Calculated properties

DFT-PBEsol predicts that Co3S4 (Fd-3m) has a Co spin moment of 0.00 Bohr magnetons.
HSEsol gives orthorhombic Sr2Co2O5 (#46) a Co spin moment of 2.91 Bohr magnetons and an O spin moment of 0.28 Bohr magnetons. In the lab, Sr2Co2O5 (Ima2) shows an ordered moment of 3.12 μB (for Co, give or take 0.13, the larger of two, on the octahedral site, at 10 K, by neutron diffraction, on a powder).